First-principles data

WC predicts that C15 CaAl2 has a D(E) averaged from about 0.2 eV below to about 0.2 eV above EF of 0.454 states/eV per atom.

AM05 predicts that Ge1 N8 Si5 (R-3m, no. 166) has an effective mass of electrons of 0.33 m0.

DFT-PBE gives tausonite (strontium titanium trioxide) (under 3 GPa) a Voigt–Reuss–Hill shear modulus of 114.0 GPa, an isotropic Young's modulus in the Voigt–Reuss–Hill (VRH) scheme of 283.2 GPa, an elastic constant C11 of 337.9 GPa, an elastic constant C12 of 105.6 GPa and an elastic constant C44 of 112.6 GPa. When SrTiO3 (Pm-3m) at ambient pressure is measured, the Young's modulus is 285 GPa. When SrTiO3 (cubic perovskite, Pm-3m) at ambient pressure is measured, the C11 is 311.6 GPa (single crystal, 295 K, resonant ultrasound spectroscopy), the C12 is 102 GPa (single crystal, 300 K, resonant ultrasound spectroscopy) and the C44 is 123.5 GPa (single crystal, 295 K). When SrTiO3 (perovskite, cubic, Pm-3m) at ambient pressure is measured, the shear modulus is 116.78 GPa (298 K, Hill average of single-crystal constants, ultrasonic pulse).

LDA+U predicts that silver manganese oxide (AgMnO2) (P6_3/mmc, no. 194) has a volume per atom of 12.0 Å3/atom.

SCAN gives As1 Ga1 In4 P4 (Imm2, no. 44) a heat of formation of -0.33 eV atom⁻¹.

AM05 gives Cs1 F2 I1 Pb1 (P4/mmm, no. 123) a heat of formation of -2.00 eV atom⁻¹.

AM05 gives a nanosheet of tungsten molybdenum sulfide (WMoS4) (uniaxial Δa/a0 = -2%, with a the shortest lattice vector) a VBM depth below vacuum of 5.71 eV.

DFT-PBEsol predicts that SnSi3C2Ge2 (Amm2) has a D(E) averaged from about 0.2 eV below to about 0.2 eV above EF of 0.218 states/eV per atom.